Benchmark for FeC3O3Se (P-1)

Volume. Calculations give 16.41 Å³/atom with r²SCAN+rVV10. In the lab it is 17.62 Å³/atom (diffraction).